DFT results

Crystal & Symmetry & Case & Functional & Calculated smallest valence-to-conduction band separation at the same k-point [eV] & measured \\
\hline
hexagonal LaBr$_{3}$ & P6$_{3}$/m & at the r2SCAN+rVV10 geometry & HSE06 with spin-orbit coupling & 4.44 & optical gap = 5.4 eV (10 K, synchrotron luminescence excitation spectra) \\